First-principles data

[PET-OMAD-S (machine-learned potential)] antifluorite Li2Te: volume = 22.3 Å³ per atom; vs experimental value: volume = 22.93 Å³/atom (diffraction)
[PBE+D3(BJ)] Sn2Pt2S7Se [Cm]: volume = 21.0 Å³ per atom